DFT-HSE06 gives spinel ZnCo<sub>2</sub>O<sub>4</sub> an a of 8.052 Å. As measured, ZnCo2O4 (Fd-3m) has a = 8.047 Å (spinel).

DFT-r2SCAN predicts that rock-salt SrS has an a of 6.043 Å. In the lab, SrS (Fm-3m) shows a = 6.02 Å (298 K).

PBE+D3 predicts that chalcostibite CuSbS<sub>2</sub> has an a of 6.022 Å, a lattice parameter b of 3.767 Å and a cell parameter along the c axis of 14.192 Å. In the lab, it shows a = 6.016, b = 3.797, c = 14.499 Å (diffraction, on the paper's own axes).

r2SCAN+D4 gives Tl2Te (C2/c) an a of 15.905 Å, a lattice parameter b of 9.065 Å, a cell parameter along the c axis of 31.564 Å and an interaxial angle β of 100.29 degrees.